Q: What does r2SCAN+rVV10 give for Rb2MoO4 (dirubidium molybdate) (C2/m)?
A: The volume is 20 Å³ per atom.
In the lab, it shows a volume of 20.24 Å³/atom (diffraction).

Q: What does DFT-r2SCAN give for CuGeAsTe (Pmn2_1)?
A: The volume is 24 Å³ per atom.

Q: What does r2SCAN+rVV10 give for RuB2 (ruthenium diboride) (Pnma)?
A: The volume is 9 Å³ per atom.
In the lab, RuB2 (Pmmn) shows a volume of 8.97 Å³/atom (diffraction).

Q: What does r2SCAN+D4 give for Si2S (Cmcm)?
A: The volume is 21 Å³ per atom.

Task: estimate the r2SCAN+rVV10 result for TiTaMo (I4mm).
Answer: volume 17 Å³ per atom

Task: estimate the r2SCAN+rVV10 result for MgSb2 (Immm).
Answer: volume 26 Å³ per atom

Q: What does DFT-r2SCAN give for Ta2Co3Ge (P6_3/mmc)?
A: The volume is 13 Å³ per atom.

Q: What does r2SCAN+rVV10 give for CsSb5S8 (Cm)?
A: The volume is 27 Å³ per atom.